Calculated properties

TM gives BaCu2O2 (#141) a volume of 16 Å³ per atom. Experiment gives it a volume of 16.48 Å³/atom (diffraction).
TM gives VRh (#65) (+4.5% biaxial strain in the (100) plane) a volume of 14 Å³ per atom. As measured, unstrained VRh (P4/mmm) has a volume of 13.58 Å³/atom (diffraction).
PET-MAD-S 1.6 (machine-learned potential) gives Sr2Ca (R-3m) a volume of 52 Å³ per atom.
PET-OMat-S (machine-learned potential) predicts that SrCu2SiS3Se (#1) (+1.6% biaxial strain in the (001) plane) has a volume of 22 Å³ per atom.
MACE-MPA-0 (machine-learned potential) gives In2B3AsBi4 (#160) a volume of 25 Å³ per atom.
PBEsol gives WNi3Zn2 (#123) a volume of 12 Å³ per atom.
PET-MAD-S 1.6 (machine-learned potential) predicts that In2NP (#156) has a volume of 20 Å³ per atom.
PBEsol gives Ca2ZnO2Br2 (#12) a volume of 19 Å³ per atom.
PBEsol predicts that Tl2SnZn2Te4 (#12) has a volume of 30 Å³ per atom.
MEAM (force field) predicts that B19 VPt (+1.6% uniaxial strain along [010]) has a volume of 14 Å³ per atom. Measurements on unstrained VPt (P4/mmm) find a volume of 14.08 Å³/atom (diffraction).
r²SCAN gives Cs2LiTlCl6 (#225) (+0.5% biaxial strain in the (001) plane) a volume of 29 Å³ per atom.
r2SCAN+SOC predicts that Ta6C5 (#12) has a volume of 12 Å³ per atom.
PBEsol gives NaLiZrF6 (#149) a volume of 14 Å³ per atom.
SG4 gives Sc2ZnAl (#123) (+2% biaxial strain in the (110) plane) a volume of 19 Å³ per atom.
r²SCAN gives Ti2Ta5Hf (#139) a volume of 18 Å³ per atom.
LDA gives spinel magnesium orthogermanate (-2% biaxial strain in the (001) plane) a volume of 10 Å³ per atom. In the lab, unstrained Mg2GeO4 (Fd-3m) shows a volume of 10.01 Å³/atom (diffraction).
LDA predicts that Ta2Mo3 (Fmmm) has a volume of 16 Å³ per atom.
HSE06 gives V2CuGa (Pmmm) a volume of 13 Å³ per atom.
r2SCAN+D3(BJ)-ATM gives potassium zinc chloride (#139) a volume of 26 Å³ per atom. In the lab, K2ZnCl4 (Pna21) shows a volume of 28.69 Å³/atom (diffraction).
LDA gives MgZnSSe (#160) (at 1.5 GPa) a volume of 22 Å³ per atom.
PET-OMAD-S (machine-learned potential) gives spinel magnesium indium selenide a volume of 26 Å³ per atom.
EAM (force field) gives TaWAl2 (#6) (remark: doubtful: it relaxed to a cell whose proportions differ from the given one's by over 8%) a volume of 18 Å³ per atom.
PBEsol predicts that CuAu-ordered GaAlAs2 (P-4m2) has a volume of 23 Å³ per atom.
r²SCAN gives KF2 (I4/mmm) a volume of 16 Å³ per atom.
PBEsol gives ZrAgAl2 (P4/mmm) a volume of 17 Å³ per atom.
PET-OMat-S (machine-learned potential) gives TiRu5Si4 (P4/mmm) a volume of 13 Å³ per atom.
r2SCAN+D3(BJ)-ATM predicts that CaYAgS3 (C2/m) has a volume of 22 Å³ per atom.
SevenNet-0 (machine-learned potential) predicts that Ba2Mg2As2O (I4/mmm) (remark: doubtful: it relaxed to a cell whose proportions differ from the given one's by over 8%) has a volume of 26 Å³ per atom.
r²SCAN predicts that magnesium metavanadate (#12) has a volume of 13 Å³ per atom. Experiment gives it a volume of 11.28 Å³/atom (diffraction).
PET-OMAD-S (machine-learned potential) predicts that Cd7S2Se3Te2 (#160) has a volume of 29 Å³ per atom.
r²SCAN gives Nb3W3AlSn (#146) a volume of 17 Å³ per atom.
rev-vdW-DF2 gives 3R-WS2 (R3m) a volume of 18 Å³ per atom. Experiment gives it a volume of 17.74 Å³/atom (diffraction).